When ZrSe3 [P2_1/m] is calculated with PBE+D3(BJ), the unit-cell edge length a is 5.347 Å, the lattice parameter b is 3.719 Å and the cell parameter along the c axis is 9.339 Å. When ZrSe3 (P21/m) is measured, a = 5.415, b = 3.753, c = 9.473 Å (295 K, powder X-ray diffraction, on the paper's own axes).

We ran SevenNet-0+D3(BJ) (machine-learned potential) on a neutral oxygen vacancy defect (site 1 of 4) in Te6O11Br2 [Cmcm] (38-atom cell, from the pure elements) and found that its ΔE_f is 2.38 eV.

When neutral antisite germanium on the titanium sublattice in Mg2TiGeO6 [R3] (40-atom cell, from the pure elements) is calculated with DFT-PBE (remark: doubtful: it includes the strain energy of another functional's geometry), the ΔE_f is 4.00 eV.

We ran DFT-PBE on TiSnO4(100) surface [I-4m2] (5.8 Å film) (remark: doubtful: it includes the strain energy of another functional's geometry) and found that its surface energy per unit area is 0.61 J m-2.

When B2NAs [P3m1] is calculated with DFT-PBE, the density of states N(E) averaged over approximately E_F ± 0.4 eV is 0.047 states/eV per atom.

When Al2CS [R3m] is calculated with DFT-r2SCAN (remark: doubtful: it includes the strain energy of another functional's geometry), the ΔH_f is -0.04 eV atom⁻¹.

We ran DFT-PBE on YScTaNbO8 [C2] and found that its atomic volume is 11.9 A^3/atom.

We ran DFT-PBEsol on a (001)-oriented film of ZrTiO4 (about 8 Å thick ({001} on the underlying tetragonal axes), with S for the outermost O) and found that its electron affinity is 5.51 eV.

We ran rev-vdW-DF2 on a neutral selenium vacancy defect (site 1 of 3) in W2SSe3 [P3m1] (24-atom cell, from the pure elements) and found that its ΔE_f is 3.03 eV.

We ran revPBE on scheelite-type PbWO4 and found that its theoretical largest energy gap near the Fermi level is 3.232 eV and its theoretical E_LUMO − E_HOMO is 3.232 eV. When it is measured, the band gap is 3.9 eV (scheelite).

When Ga3As2Sb(010) surface [Imm2] (6.2 Å film) is calculated with DFT-PBEsol, the surface energy per unit area is 0.69 J m-2.

When the (11-20) surface of HfOTe [P3m1] (8.8 Å film) is calculated with optB88-vdW, the electron affinity is 4.50 eV.